Computed values

[PBE] Fe2Co2N in No. 123, under an applied pressure of 2.5 GPa: volume = 10 Å³ per atom
[PET-OMat-S (machine-learned potential)] YAlO3 in No. 167: volume = 10 Å³ per atom [experiment: YAlO3 (P63/mmc): volume = 12.34 Å³/atom (diffraction)]
[PBE+D3] Sb2S3 in No. 166: volume = 24 Å³ per atom [experiment: Sb2S3 (Pnma): volume = 24.30 Å³/atom (diffraction)]
[r2SCAN] Nb: volume = 18 Å³ per atom [experiment: volume = 18.56 Å³/atom (diffraction)]
[r2SCAN] ScInAl2As4 in No. 123: volume = 20 Å³ per atom
[r2SCAN] fcc Fe in No. 225 (remark: not the ground state; doubtful): volume = 12 Å³ per atom [experiment: volume = 11.58 Å³/atom (diffraction)]
[r2SCAN] Cd2Sn2S3Te in No. 156: volume = 30 Å³ per atom
[r²SCAN+rVV10] ZnCl2 in R-3m: volume = 21 Å³ per atom [experiment: ZnCl2 (P21/c): volume = 25.10 Å³/atom (diffraction)]
[PBEsol] Ti7IrSi8 in No. 6, +1% biaxial strain parallel to (001): volume = 14 Å³ per atom
[SevenNet-0 (machine-learned potential)] cubic perovskite EuTiO3, -2.4% biaxial strain parallel to (110): volume = 12 Å³ per atom [experiment: unstrained EuTiO3 (Pm-3m): volume = 11.91 Å³/atom (diffraction)]
[PBE] Sb in No. 229: volume = 27 Å³ per atom [experiment: Sb (R-3m): volume = 30.21 Å³/atom (299 K, diffraction)]
[LDA] AlB3As4 in No. 38: volume = 19 Å³ per atom
[LDA+U] Pb2ZrTiO6 in I4/m: volume = 13 Å³ per atom
[GFN1-xTB (tight binding)] Ga2Al3P2As3 in No. 44, -3% biaxial strain parallel to (100): volume = 21 Å³ per atom
[r2SCAN] GaAl3PSb2As in No. 6: volume = 25 Å³ per atom
[r²SCAN+D3(BJ)-ATM] MgO: volume = 9 Å³ per atom [experiment: volume = 9.34 Å³/atom (diffraction)]
[SevenNet-0 (machine-learned potential)] FeMn2CSn in No. 123, under an applied pressure of 4 GPa: volume = 12 Å³ per atom
[rigid-ion Morse (force field)] Mg3ZnO4 in No. 123: volume = 9 Å³ per atom
[PBEsol] AuSbS2 in No. 160: volume = 22 Å³ per atom
[PBE] Li2BiVO6 in No. 83, under an applied pressure of 6 GPa: volume = 11 Å³ per atom
[PET-MAD-S 1.6+D3(BJ) (machine-learned potential)] Mo4SSe7 in No. 156, +2% biaxial strain parallel to (0001): volume = 21 Å³ per atom
[PBE] VRu3B4 in No. 176: volume = 10 Å³ per atom
[SevenNet-l3i5 (machine-learned potential)] HfN in No. 194: volume = 12 Å³ per atom [experiment: HfN (Fm-3m): volume = 11.53 Å³/atom (diffraction)]
[PBE] Mg in Fm-3m: volume = 23 Å³ per atom [experiment: Mg (P63/mmc): volume = 23.24 Å³/atom (diffraction)]
[PBEsol] Cu3VSeS3 in No. 160, +1.5% biaxial strain parallel to (0001): volume = 20 Å³ per atom
[PBEsol] cubic SrHfO3, under an applied pressure of 8 GPa: volume = 13 Å³ per atom
[PET-OMat-S (machine-learned potential)] Ti2TaVGe2Si6 in No. 5, -2% uniaxial deformation along [010]: volume = 14 Å³ per atom
[PBE+D3(BJ)] WMoS2Se2 in No. 156: volume = 19 Å³ per atom
[r2SCAN] La2RuAlO6 in No. 225: volume = 12 Å³ per atom
[PBE] PbCdS2 in No. 140: volume = 23 Å³ per atom
[PET-OMat-S (machine-learned potential)] ringwoodite (Mg2SiO4): volume = 10 Å³ per atom [experiment: volume = 9.36 Å³/atom (diffraction)]
[LDA] tetradymite-type Bi2Se2Te, +1.6% uniaxial deformation along [11-20]: volume = 29 Å³ per atom [experiment: unstrained Bi2Se2Te (R-3m): volume = 29.43 Å³/atom (diffraction)]